Simulation summary

compound & space group & system & expt. & theory & remark & result \\
\hline
Ge$_3$Si$_3$N$_8$ & Imm2, orthorhombic & (001)-plane biaxial strain: -1% & - & PBE & - & volume 9.2 Å³ per atom \\
InGaSb2 & P3m1 & - & - & PBE & - & bulk modulus 40 GPa \\
intermetallic CoCu$_2$Al$_2$ & Imm2, orthorhombic & - & - & EAM (force field) & doubtful: it relaxed to a cell whose proportions differ from the given one's by over 8% & lowest optical phonon at the zone centre (negative if imaginary) 65.65 cm⁻¹ \\
Ti$_2$NbCN$_2$ & Amm2, orthorhombic & - & - & PBE & doubtful: it includes the strain energy of another functional's geometry & energy of formation -1.31 eV per atom \\
yttrium lutetium fluoride (YLu$_2$F$_9$) & P$\bar{3}$m1, trigonal & +2% [11$\bar{2}$0] uniaxial strain & - & SevenNet-l3i5 (machine-learned potential) & - & energy relative to the unstrained cell 2.213 meV/atom; uniaxial stress, positive in tension 2.467 GPa \\
magnesium zirconium titanium sulfide (Mg$_2$ZrTiS$_6$) & R3, rhombohedral & - & - & PBE & without LO-TO splitting & top optical phonon 346 cm⁻¹ \\
zinc monoselenide & P6$_3$mc, hexagonal & lattice parameters set to ZnS values & unstrained ZnSe (F-43m): shear modulus 29.1 GPa, Young's modulus 71 GPa (polycrystal) & Stillinger-Weber (force field) & - & shear modulus (Hill average) 75.43 GPa; Young's modulus (Hill average) 204.8 GPa; elastic constant C11 348.6 GPa; elastic constant C12 197.1 GPa; elastic constant C13 174.8 GPa; elastic constant C33 367.8 GPa \\
ScV$_2$N$_2$Br & P$\bar{6}$m2, hexagonal & - & - & AM05 & - & density of states within about 0.2 eV of the Fermi level 0.692 states/eV per atom \\
intermetallic Co$_2$AlNi & P$\bar{6}$m2, hexagonal & - & - & RPBE & - & net moment 0.88 μB per atom \\
silver lithium telluride (AgLiTe) & Pnma, orthorhombic & - & - & PET-OMat-S (machine-learned potential) & - & volume 24.3 Å³ per atom \\
lutetium scandium nitride (LuSc$_2$N$_3$) & Immm, orthorhombic & +2.4% [001] uniaxial strain & - & PBE & without LO-TO splitting & top optical phonon 524 cm⁻¹ \\
trigonal tellurium & P3$_1$21, trigonal & (10$\bar{1}$0)-plane biaxial strain: -1.5% & unstrained Te (P3221): band gap 0.33 eV & GW (G0W0@PBE) & - & calculated smallest direct gap 0.559 eV \\
Cd$_2$SeTe & P3m1, trigonal & (0001)-plane biaxial strain: +1.5% & - & PET-MAD-S 1.6 (machine-learned potential) & - & volume 32.6 Å³ per atom \\
Pb2P2S7 & C2 & -0.5% uniaxial strain along [001] & - & PBE & doubtful: it relaxed to a cell whose proportions differ from the given one's by over 8% & volume 27.4 Å³ per atom \\
PbSnS2 & P21/c & - & PbSnS2 (Pnma): optical gap 1.05 eV & HSE06@PBE & - & calculated band gap 1.39 eV \\
Hf2WMo3N6 & P3m1 & - & - & PBEsol & - & volume 10.4 Å³ per atom \\